DFT results

SevenNet-l3i5 (machine-learned potential) gives TaVS5 [I4mm] (remark: without LO-TO splitting) a highest zone-center phonon frequency of 486 cm-1. MACE-MPA-0+D3(BJ) (machine-learned potential) predicts that HfZrS2Se2 [P-3m1] (remark: without LO-TO splitting) has a highest zone-center phonon frequency of 314 cm-1. SevenNet-0 (machine-learned potential) predicts that hexagonal diamond silicon (+2.4% biaxial strain parallel to (0001)) (remark: without LO-TO splitting) has a highest zone-center phonon frequency of 403 cm-1. Experiment gives unstrained Si (4-layer polytype, P63/mmc) a highest zone-centre phonon of 516 cm⁻¹ (powder, Raman at room temperature). RPBE gives a 2D form of CdTiCl6 (remark: without LO-TO splitting) a highest zone-center phonon frequency of 346 cm-1. PBEsol gives Mg2ZnO3 [I4/mmm] (+1.5% (001) biaxial strain, out-of-plane dimension fixed) (remark: without LO-TO splitting) a highest zone-center phonon frequency of 550 cm-1. SevenNet-l3i5 (machine-learned potential) gives Al2RuFeO6 [C2/m] (remark: without LO-TO splitting) a highest zone-center phonon frequency of 769 cm-1. MACE-MPA-0 (machine-learned potential) gives EuCd2PSb [P3m1] (remark: without LO-TO splitting) a highest zone-center phonon frequency of 194 cm-1. PET-MAD-S 1.6 (machine-learned potential) predicts that CaMgH4 [P4/mmm] (remark: without LO-TO splitting) has a highest zone-center phonon frequency of 1211 cm-1. MACE-MPA-0 (machine-learned potential) gives In2PSb [R3m] (remark: without LO-TO splitting) a highest zone-center phonon frequency of 277 cm-1. PET-OMat-S (machine-learned potential) gives Ti2Fe3Ga [P63/mmc] (remark: without LO-TO splitting) a highest zone-center phonon frequency of 372 cm-1. PBE gives ZrSi [Cmmm] (on the lattice of TiSi) (remark: without LO-TO splitting) a highest zone-center phonon frequency of 430 cm-1. PET-OMat-S (machine-learned potential) predicts that PbHgSSe [P4/mmm] (remark: without LO-TO splitting) has a highest zone-center phonon frequency of 138 cm-1. PET-OMat-S (machine-learned potential) predicts that LaRhSn3 [I4mm] (remark: without LO-TO splitting) has a highest zone-center phonon frequency of 223 cm-1. GFN1-xTB (tight binding) predicts that Ga7BP8 [Pm] (remark: without LO-TO splitting) has a highest zone-center phonon frequency of 499 cm-1. PET-OMat-S (machine-learned potential) predicts that Na2ZnGeO4 [P-3m1] (remark: without LO-TO splitting) has a highest zone-center phonon frequency of 548 cm-1. PBE gives ScCuTe2 [P3m1] (+1% uniaxial deformation along [11-20]) (remark: without LO-TO splitting) a highest zone-center phonon frequency of 217 cm-1. MACE-MPA-0+D3(BJ) (machine-learned potential) gives BaAl2SnO6 [R32] (remark: without LO-TO splitting) a highest zone-center phonon frequency of 740 cm-1. PET-OMat-S (machine-learned potential) predicts that GaAlP2 [R3m] (+3.6% shear strain between [0001] and [1-100]) (remark: without LO-TO splitting) has a highest zone-center phonon frequency of 441 cm-1. PET-MAD-S 1.6 (machine-learned potential) predicts that MgCu3S2Se2 [P3m1] (remark: without LO-TO splitting) has a highest zone-center phonon frequency of 366 cm-1. PBEsol gives C11b tungsten disilicide (-2% uniaxial deformation along [100]) (remark: without LO-TO splitting) a highest zone-center phonon frequency of 449 cm-1. As measured, WSi2 (I4/mmm) has a highest zone-centre phonon of 450 cm⁻¹ (film, Raman scattering). MACE-MPA-0+D3(BJ) (machine-learned potential) predicts that CdAl2SnO6 [P-3m1] (remark: without LO-TO splitting) has a highest zone-center phonon frequency of 803 cm-1. PBE predicts that Sb2NAs [P-4m2] (remark: without LO-TO splitting) has a highest zone-center phonon frequency of 300 cm-1. SevenNet-l3i5 (machine-learned potential) predicts that chalcopyrite CuInSe2 [I-42d] (at 1 GPa) (remark: without LO-TO splitting) has a highest zone-center phonon frequency of 210 cm-1. Experimentally, CuInSe2 (I-42d) at ambient pressure has a highest zone-centre phonon of 212 cm⁻¹ (unpolarised far-infrared reflectivity). PBEsol predicts that HfTaB2 [P4/mmm] (remark: without LO-TO splitting) has a highest zone-center phonon frequency of 646 cm-1. PBEsol predicts that gallia [R-3] (remark: without LO-TO splitting) has a highest zone-center phonon frequency of 662 cm-1. Experimentally, Ga2O3 (beta, monoclinic, C2/m) has a highest zone-centre phonon of 767.3 cm⁻¹ (293 K, polarized micro-Raman). MACE-MPA-0+D3(BJ) (machine-learned potential) gives SnSiO4 [Cmmm] (remark: without LO-TO splitting) a highest zone-center phonon frequency of 836 cm-1. PBEsol predicts that hcp copper (+2% (0001) biaxial strain, out-of-plane dimension fixed) (remark: without LO-TO splitting) has a highest zone-center phonon frequency of 240 cm-1. PET-OMat-S (machine-learned potential) predicts that Fe7Pd [Cmmm] (remark: without LO-TO splitting) has a highest zone-center phonon frequency of 291 cm-1. r2SCAN predicts that YLaAl2O6 [P-3m1] (remark: without LO-TO splitting) has a highest zone-center phonon frequency of 900 cm-1. LDA predicts that cubic perovskite barium ruthenate [Pm-3m] (at 4 gigapascals) (remark: without LO-TO splitting) has a highest zone-center phonon frequency of 584 cm-1. In experiments on BaRuO3 (9-layer polytype, R-3m) at ambient pressure, the highest zone-centre phonon is 625 cm⁻¹ (single crystal, 300 K, Raman scattering). PBE+D4 gives CdZnO2 [P3m1] (remark: without LO-TO splitting) a highest zone-center phonon frequency of 528 cm-1. SevenNet-l3i5+D3(BJ) (machine-learned potential) predicts that K2ClBr [R-3m] (remark: without LO-TO splitting) has a highest zone-center phonon frequency of 147 cm-1.